Computed values

crystal; symmetry; case; lab value; method; volume [Å³ per atom]
tetragonal PbSe2; I4/mcm; -; -; GFN1-xTB (tight binding); 23.3
tetragonal BaPb2SnTe4; P4/mmm; -; -; HSE06; 36.5
tetragonal CaCdCu; P4/nmm; -; -; PBEsol; 22.1
Ta6Cr2MoCo3; Immm; -; -; r²SCAN+rVV10; 14.7
wurtzite CdO; -; +1.5% isotropic strain within the (10-10) plane; unstrained CdO (Fm-3m): volume = 12.94 Å³/atom (diffraction); r2SCAN; 16.4
tetragonal CsCaAs; P4/nmm; -; -; r2SCAN; 37.3
Ti2Mo2S5Te3; P3m1; +0.75% uniaxial strain along [1-100]; -; r²SCAN+D3(BJ); 21.3
monoclinic NaY2AgSe4; P2/m; -3% axial strain in the [010] direction; -; HSE06; 24.6